1. orthorhombic ordered TiI0.5Cl2.5 (Amm2): r²SCAN+U+rVV10 average electron effective mass 8.10 m0
2. orthorhombic Al6Pd5Ir (Immm): DFT (r2SCAN) nearest-neighbour Ir–Al distance 2.61 Å, nearest-neighbour Pd–Al distance 2.62 Å
3. rhombohedral CdBa2TeO6 (R-3): DFT (r2SCAN) electric field gradient V_zz at Ba 0.66 ×10²¹ V/m², asymmetry parameter of the electric field gradient at Ba 0.00, absolute value of the nuclear quadrupole coupling constant of barium 3.79 MHz, highest nuclear quadrupole resonance frequency of barium 1.89 MHz, electric field gradient V_zz at Cd 0.21 ×10²¹ V/m², asymmetry parameter of the electric field gradient at Cd 0.00
4. Bi2PdF8 (C2/m): r²SCAN+rVV10 electric field gradient V_zz at Bi 11.7 ×10²¹ V/m², asymmetry parameter of the electric field gradient at Bi 0.56, absolute value of the nuclear quadrupole coupling constant of bismuth 120 MHz, highest nuclear quadrupole resonance frequency of bismuth 19.4 MHz
5. tetragonal Pd9MnLa2 (P4/mmm): DFT (r2SCAN) average volume per atom 17.4 Å^3/atom
6. monoclinic KEuN3H6 (P21/c): DFT (r2SCAN) E_form -0.55 eV per atom
7. BaSr(CO3)2 (C2/c): DFT (r2SCAN) electron effective mass along b 0.76 m0, conduction-band effective mass 19° off the bc-plane normal 0.82 m0, electron m* at 19° relative to the c axis 8.2 m0
8. rhombohedral Al4AuYSi2 (R-3m): DFT (r2SCAN) average interband ε₂ between 800 and 2500 nm 15
9. rhombohedral Zn2CuPd4La (R-3m): DFT (r2SCAN) mean atoms-in-molecules (AIM) basin volume for La 22.0 Å³, mean atoms-in-molecules (AIM) basin volume for Pd 19.2 Å³, mean atoms-in-molecules (AIM) basin volume for Cu 11.2 Å³, mean atoms-in-molecules (AIM) basin volume for Zn 12.8 Å³
10. tetragonal In3AgSr4 (P4/mmm): DFT (r2SCAN) Fermi-level density of states 0.55 per eV per atom
11. monoclinic Ga2YBa3O8 (C2/m): hybrid DFT (HSE06) theoretical minimum direct band gap 2.78 eV
12. tetragonal Co4Sc5Si10 (P4/mbm): DFT (r2SCAN) Fermi-level density of states 0.44 per eV per atom
13. tetragonal Pd2VMg (P4/mmm): DFT (r2SCAN) shear modulus 62.2 GPa, modulus of elasticity 160 GPa, Poisson's ratio ν 0.29, calculated density 7.89 g/cm³, bulk modulus of elasticity 127 GPa, universal anisotropy 0.96
14. monoclinic GaBiTe (Pm): hybrid DFT (HSE06) theoretical band gap 1.29 eV
15. monoclinic C3H7Br2NO2Pb (P21/c): r²SCAN shifted to the HSE06 gap + spin-orbit coupling long-wavelength refractive index 1.98, high-frequency dielectric constant 3.90, refractive index at 589 nm 2.11, birefringence Δn at long wavelengths 0.194, Δn at 589 nm 0.353, absorption threshold for vertical transitions at α = 1 μm⁻¹ 2.68 eV
16. monoclinic C7H5O2Cl (P21): r²SCAN+rVV10 average volume per atom 10.3 Å^3/atom; vs experiment: volume = 11.10 Å³/atom (298 K, diffraction)
17. monoclinic ordered La2BiSb0.5As0.5 (P2/m): r²SCAN+rVV10 average volume per atom 34.2 Å^3/atom
18. FeIr3Zn2 (Cmmm): DFT (r2SCAN) Fe-projected spin moment magnitude from a calculation with spin-orbit coupling 3.35 Bohr magnetons
19. Zr2VAl (P4/mmm): DFT (r2SCAN) mean atoms-in-molecules (AIM) basin volume for Zr 17.9 Å³, mean atoms-in-molecules (AIM) basin volume for V 18.8 Å³, mean atoms-in-molecules (AIM) basin volume for Al 22.3 Å³
20. hexagonal ZrCaB4 (P6/mmm): DFT (r2SCAN) plasma energy 4.29 eV, root-mean-square Fermi velocity 5.26 ×10⁵ m/s, λ × ρ_0 15.7 ×10⁻¹⁶ Ω m², smallest intraband plasma frequency 3.66 eV, maximum plasma energy ħω_p 4.58 eV, ρ × λ (best axis) 14.0 ×10⁻¹⁶ Ω m²
21. hexagonal V2GeN (P63/mmc): DFT (r2SCAN) mean net atomic charge of V from Bader analysis 1.28 e, mean net atomic charge of Ge from Bader analysis -0.82 e, mean net atomic charge of N from Bader analysis -1.75 e
22. YMgIn2 (P4/mmm): DFT (r2SCAN) spectral reflectance R(λ) at 450 nm 64 %, spectral reflectance R(λ) at 550 nm 68 %, spectral reflectance R(λ) at 633 nm 66 %, spectral reflectance R(λ) at 650 nm 65 %
23. orthorhombic Al2CuSr2 (Immm): DFT (r2SCAN) L* (CIELAB colour) 80, CIELAB red-green coordinate a* -5, CIELAB b* 4, C* (CIELAB color) 6
24. hexagonal GaMn4SiC2 (P-6m2): DFT (r2SCAN) volume-normalised absorption cross-section of a small spherical particle in water over 400–700 nm 12 μm²/μm³, volume-normalised absorption cross-section of a small spherical particle in water over 700–1350 nm 3.7 μm²/μm³